We ran r2SCAN+rVV10 on monoclinic Ni<sub>2</sub>CoS<sub>6</sub> [No. 12] and found that its principal component of the electric field gradient at the nickel site is 1.09 ×10²¹ V/m², its asymmetry parameter of the electric field gradient at Ni is 0.07, its abs(C<sub>Q</sub>) for Ni is 4.26 MHz, its highest-frequency Ni NQR line is 2.13 MHz, its principal component of the electric field gradient at the cobalt site is 3.22 ×10²¹ V/m² and its asymmetry parameter of the electric field gradient at Co is 0.23. We ran r2SCAN+rVV10 on HgBiSb [I4mm] and found that its mercury 5d occupation number per atom is 10, its DOS-weighted average of E − E<sub>F</sub> over occupied Hg 5d states is -6.96 eV, its bismuth 6s occupation number per atom is 1.9, its DOS-weighted average of E − E<sub>F</sub> over occupied Bi 6s states is -10.99 eV, its bismuth 6p occupation number per atom is 3.1 and its DOS-weighted average of E − E<sub>F</sub> over occupied Bi 6p states is -2.97 eV. When monoclinic C<sub>11</sub>H<sub>12</sub>N<sub>4</sub>O [No. 15] is calculated with r2SCAN+rVV10, the principal component of the electric field gradient at the oxygen site is -12.3 ×10²¹ V/m², the asymmetry parameter of the electric field gradient at O is 0.96, the abs(C<sub>Q</sub>) for O is 7.59 MHz and the highest-frequency O NQR line is 2.02 MHz. When the 193Ir Mössbauer spectrum of ReMnIr6 [P4/mmm] is calculated with r2SCAN, the mean IS (vs. metallic Ir) is 0.37 mm/s. We ran r2SCAN+rVV10 on triclinic C<sub>5</sub>H<sub>11</sub>Cl<sub>3</sub>GaN [No. 2] and found that its average N Bader charge is -1.16 e, its average H Bader charge is 0.07 e, its average Ga Bader charge is 1.66 e, its average C Bader charge is 0.12 e and its average Cl Bader charge is -0.61 e. We ran HSE06 on orthorhombic BaAsF [No. 63] and found that its calculated band gap is 0.00 eV. We ran r2SCAN on orthorhombic MnRu<sub>4</sub>Al<sub>3</sub> [No. 47] and found that its Mn 3d partial density of states at the Fermi level per eV per Mn atom is 0.36, its Ru 4d partial density of states at the Fermi level per eV per Ru atom is 1.14 and its Al 3p partial density of states at the Fermi level per eV per Al atom is 0.18. We ran r2SCAN on orthorhombic ordered SrGe<sub>1.5</sub>Si<sub>0.5</sub> [No. 69] and found that its optical absorption per unit volume of a small spherical particle in water between 400 and 700 nm is 15 μm²/μm³ and its optical absorption per unit volume of a small spherical particle in water between 700 and 1350 nm is 10 μm²/μm³. We ran r2SCAN on cubic Y<sub>3</sub>PbC [No. 221] and found that its DOS-weighted average of E − E<sub>F</sub> over occupied C 2p states is -2.59 eV. We ran r2SCAN on La2MgZn5 [Cmcm] and found that its spectral width of the indefinite-permittivity range is 0.00 eV and its mean imaginary part of the interband dielectric function from 800 to 2500 nm is 49. We ran r2SCAN on trigonal AgTi<sub>3</sub>S<sub>6</sub> [No. 163] and found that its Ag 4d partial density of states at the Fermi level per eV per Ag atom is 0.067, its Ti 3d partial density of states at the Fermi level per eV per Ti atom is 1.06 and its S 3p partial density of states at the Fermi level per eV per S atom is 0.11. We ran r2SCAN on tetragonal TbZn<sub>2</sub>PN<sub>4</sub> [No. 121] and found that its energy offset between the first and second valence bands is 0.92 eV. We ran r2SCAN+U on trigonal RbMnGaF<sub>6</sub> [No. 149] and found that its band-gap shift per unit pressure is 3.4 meV/GPa, its calculated band gap volume deformation potential is -0.11 eV, its calculated slope of the minimum direct gap vs. ln(V/V<sub>0</sub>) is -0.15 eV, its fractional change in magnetic moment per fractional change in volume is 0.00 and its hydrostatic bulk modulus is 32.6 GPa. We ran r2SCAN on tetragonal Ag<sub>2</sub>SeO<sub>4</sub> (silver selenate) [No. 121] and found that its mean atomic volume is 15.9 Å³ per atom. As measured, Ag2SeO4 (Fddd) has a volume of 14.60 Å³/atom (diffraction). When orthorhombic Ta<sub>2</sub>BC [No. 63] is calculated with r2SCAN, the intensity reflection coefficient at 450 nm is 47 %, the intensity reflection coefficient at 550 nm is 45 %, the intensity reflection coefficient at 633 nm is 45 % and the intensity reflection coefficient at 650 nm is 45 %. We ran r2SCAN+rVV10 on orthorhombic K<sub>3</sub>SnIrCl<sub>8</sub> [No. 31] and found that its VBM-referenced center of mass of the occupied Ir 5d partial DOS is -2.14 eV, its chlorine 3p occupation number per atom is 5.5 and its VBM-referenced center of mass of the occupied Cl 3p partial DOS is -2.93 eV.